Simulation summary

- Al₄AsSb₃ (space group Amm2, #38), external pressure of 3 GPa: PET-OMat-S (machine-learned potential) V/N 27.1 Å³ per atom
- YSc6GaN8 (space group Cmmm): DFT-PBEsol V/N 11.4 Å³ per atom
- La3AuGa2 (space group P4/mmm), -1.5% biaxial strain in the (001) plane: DFT (LDA) V/N 24.6 Å³ per atom
- SrBiBO₄ (space group C2/m, #12): DFT-PBEsol V/N 13.9 Å³ per atom
- K₂HOCl (space group P2₁/m, #11): MACE-MPA-0 (machine-learned potential) V/N 22.0 Å³ per atom
- D022 vanadium trialuminide (space group I4/mmm, #139), (110) in-plane biaxial strain of -0.5%: hybrid DFT (HSE06) V/N 14.2 Å³ per atom
- LuZrTi₂P₂ (space group I4mm, #107): DFT (r2SCAN) V/N 17.1 Å³ per atom
- Ti2VNi (space group P4/mmm): mBEEF V/N 14.0 Å³ per atom
- Sc3MoRu2 (space group P4/mmm): rMS-RPBEl V/N 17.3 Å³ per atom
- Nb₃W₂ (space group Fmmm, #69): hybrid DFT (HSE06) V/N 16.9 Å³ per atom
- InGaTeS₅ (space group P1, #1): hybrid DFT (HSE06) V/N 29.0 Å³ per atom
- tungsten digermanide (WGe₂) (space group I4/mmm, #139): DFT-PBEsol V/N 14.9 Å³ per atom
- CsNbS₂ (space group P6̄m2, #187): PET-MAD-S 1.6 (machine-learned potential) V/N 22.6 Å³ per atom
- cobalt monoxide (CoO) (space group Cmc2₁, #36): DFT (r2SCAN) (remark: doubtful: it relaxed to a cell whose proportions differ from the given one's by over 8%) V/N 11.5 Å³ per atom [observed: CoO (Fm-3m): volume = 9.71 Å³/atom (diffraction)]
- BaSrSeTe (space group R3m, #160): DFT (r2SCAN) V/N 37.1 Å³ per atom
- TaPt₂Cu (space group Pmmm, #47): DFT (r2SCAN) V/N 14.9 Å³ per atom
- tantalum tetratelluride (TaTe₄) (space group P4/mcc, #124), -0.8% strain applied along the [001] axis: PET-OMAD-S (machine-learned potential) V/N 28.6 Å³ per atom [observed: unstrained TaTe4 (P4cc): volume = 28.89 Å³/atom (diffraction)]
- Gd₃ScO (space group Pm3̄m, #221), (001) in-plane biaxial strain of +2.4%: HISS (remark: not the ground state) V/N 25.3 Å³ per atom
- Mg5ZnS2Te4 (space group P3m1): HSEsol V/N 28.4 Å³ per atom
- Bi4PdRh (space group P2/m): hybrid DFT (HSE06) V/N 24.3 Å³ per atom
- CdPb₃Ga₄O₁₀ (space group P1, #1): DFT (r2SCAN) V/N 15.1 Å³ per atom
- ZnTlAlSe₃Te (space group P1, #1): r2SCAN+rVV10 V/N 27.3 Å³ per atom
- CsRbZn₂Bi₂ (space group P3̄m1, #164): PBEsol+D3(BJ) V/N 34.3 Å³ per atom
- Si₄C₃Ge (space group P4̄3m, #215), (001) in-plane biaxial strain of +0.5%: BEEF-vdW V/N 12.9 Å³ per atom